Calculated properties

According to MACE-MPA-0 (machine-learned potential), CMn2 in #164 has a cell volume per atom of 9.4 Å³ per atom.
At the MACE-MPA-0 (machine-learned potential) level, FeV4 in #87 (at 6 GPa) shows a cell volume per atom of 12.4 Å³ per atom.
According to MACE-MPA-0 (machine-learned potential), Al9RhMoW in #149 has a cell volume per atom of 15.0 Å³ per atom.
At the r²SCAN+D4 level, fcc metallic silver (+1.5% biaxial strain in the (110) plane) shows a cell volume per atom of 17.3 Å³ per atom. In the lab, unstrained Ag (Fm-3m) shows a volume of 17.05 Å³/atom (293 K, diffraction).